Computed values

Task: estimate the TASK result for Ag₂HfI₆ in R3̄.
Answer: hole mass (harmonic mean over directions) 0.937 m_e

Q: What does LDA give for AlZr2Sn in I4/mmm?
A: The energy of formation is -0.52 eV per atom.

Q: What does r2SCAN+SOC give for Ti₆HfAl in P6̄m2 (biaxial ε∥ = +1%, (0001) plane)?
A: The volume is 17.9 Å³ per atom.

Task: estimate the LDA result for NbMo₃S₂Se₆ in P3m1.
Answer: theoretical band gap 0.00 eV

Q: What does r2SCAN give for wurtzite gallium nitride?
A: The theoretical band gap is 2.35 eV.
As measured, it has a band gap of 3.39 eV (wurtzite, 298 K).

Q: What does revTPSS give for 2H-NbS2 in P63/mmc (+3% uniaxial strain along [11-20])?
A: The density of states within about 0.2 eV of the Fermi level is 0.920 states/eV per atom.

Q: What does r2SCAN give for Ti₃Mg₂ in R3̄m (biaxial ε∥ = -1.6%, (0001) plane)?
A: The lattice constant a is 4.667 Å, the lattice constant c is 14.72 Å, the density is 3.449 g/cm³, the mean distance to the nearest neighbour is 2.862 Å, the shortest distance from Ti to its first shell of neighbours is 2.849 Å and the longest distance from Ti to its first shell of neighbours is 2.997 Å.

Q: What does vdW-DF-cx give for In5PN2Sb2 in C2/m?
A: The volume is 20.7 Å³ per atom.

Q: What does r2SCAN+SOC give for La₄IrZn₃ in P4/mmm?
A: The density of states within about 0.2 eV of the Fermi level is 0.711 states/eV per atom.

Q: What does PBEsol+DMFT give for ScPd₅As in P4/mmm?
A: The largest lasting moment of a d shell in the paramagnet is 0.013 μB, the largest instantaneous moment of a d shell is 0.715 μB and the mass enhancement of the quasiparticles is 1.021.

Q: What does PBEsol give for Zn2CdHgS3Se in Pm (+1.2% biaxial strain in the (001) plane) (remark: without LO-TO splitting)?
A: The top optical phonon is 307 cm⁻¹.

Q: What does AM05 give for Ag2TiS3 in Cmc21 (remark: doubtful: it includes the strain energy of another functional's geometry)?
A: The energy of formation is -0.58 eV per atom.

Q: What does OFR2 give for ScY₂AlN₄ in R3̄m?
A: The theoretical band gap is 0.41 eV.

Task: estimate the r2SCAN result for yttrium orthovanadate in I4₁/amd.
Answer: shear modulus (Hill average) 53.34 GPa, Young's modulus (Hill average) 142.1 GPa, elastic constant C11 254.7 GPa, elastic constant C12 50.66 GPa, elastic constant C13 88.79 GPa and elastic constant C33 318.9 GPa
Experiment gives it a Young's modulus of 133 GPa, a C11 of 244.5 GPa (zircon, 300 K, ultrasonic), a C12 of 48.9 GPa, a C13 of 81.2 GPa and a C33 of 313.7 GPa (zircon, 300 K, ultrasonic).

Q: What does rev-vdW-DF2 give for ScSF in P4/nmm?
A: The theoretical smallest direct gap is 0.717 eV.

Q: What does r2SCAN give for Sn₄S₆TeSe in P3m1 (remark: doubtful: it includes the strain energy of another functional's geometry)?
A: The energy of formation is -0.43 eV per atom.

Q: What does PBEsol give for In2Al2N3As in Pm?
A: The volume is 15.2 Å³ per atom.

Task: estimate the LC-ωPBE result for SrSnO3 in Imma.
Answer: theoretical band gap 9.02 eV
As measured, SrSnO3 (Pnma) has a band gap of 3.88 eV (powder, optical absorption edge).

Task: estimate the HSE06+D3 result for InSe in C2/m (-4.5% uniaxial strain along [001]).
Answer: theoretical band gap 1.79 eV
In the lab, unstrained InSe (hexagonal) shows a band gap of 1.32 eV (30 K).

Task: estimate the HSE06 result for MgZn₂O₃ in I4/mmm (at p = 4.5 GPa).
Answer: theoretical smallest direct gap 4.643 eV
In the lab, MgZn2O3 (alloy, P63mc) shows a band gap of 3.99 eV (film, optical transmission).

Q: What does PBEsol give for delafossite PdCoO2 in R-3m (-0.75% uniaxial strain along [1-100])?
A: The density of states within about 0.2 eV of the Fermi level is 0.163 states/eV per atom, the mean Fermi velocity is 5.259 10⁵ m/s, the energy relative to the unstrained cell is 0.441 meV/atom and the uniaxial stress, positive in tension is -1.911 GPa.

Task: estimate the mTASK result for CuAu-ordered GaAlN2 in P-4m2 (+1.12% shear strain between [100] and [001]).
Answer: theoretical band gap 4.06 eV

Task: estimate the r2SCAN result for NbNS in P21/c.
Answer: energy of formation -0.92 eV per atom

Task: estimate the r2SCAN result for TiVMo₂O₆ in R3 (biaxial ε∥ = +3.6%, (0001) plane) (remark: doubtful: the cells may be in different spin or electronic states, so their differences needn't come from the stated change; without LO-TO splitting).
Answer: top optical phonon 574 cm⁻¹

Task: estimate the r2SCAN+D3(BJ)-ATM+SOC result for LaPdCuZn in R3m.
Answer: density of states within about 0.2 eV of the Fermi level 0.573 states/eV per atom and mean Fermi velocity 5.143 10⁵ m/s

Q: What does PBEsol+D3 give for Ga₂AlP₂Sb in P3m1 (at p = 6 GPa)?
A: The volume is 21.2 Å³ per atom.

Task: estimate the r2SCAN result for La₃YS₆ in P3m1 (remark: without LO-TO splitting).
Answer: top optical phonon 292 cm⁻¹

Q: What does r2SCAN+D3(BJ)-ATM give for rhombohedral lanthanum aluminate in R3̄c (biaxial ε∥ = -1.5%, (0001) plane)?
A: The theoretical smallest direct gap is 4.264 eV.
In the lab, unstrained LaAlO3 (R-3c) shows a band gap of 5.6 eV (single crystal, optical measurement).

Task: estimate the r2SCAN+rVV10 result for potassium aluminate in Pna2₁.
Answer: volume 14.3 Å³ per atom
As measured, KAlO2 (Pbca) has a volume of 14.35 Å³/atom (diffraction).

Q: What does mTASK give for TiV₂SnS₈ in P2/m?
A: The density of states within about 0.4 eV of the Fermi level is 0.289 states/eV per atom, the spin polarisation near the Fermi level is 84.26 % and the largest spin moment on one atom is 1.614 μB.

Q: What does r2SCAN give for Sr₂TiSnO₆ in I4/m?
A: The energy of formation is -2.96 eV per atom.

Q: What does RPA@r2SCAN give for zinc hexafluorostannate in P312?
A: The energy of formation is -2.61 eV per atom.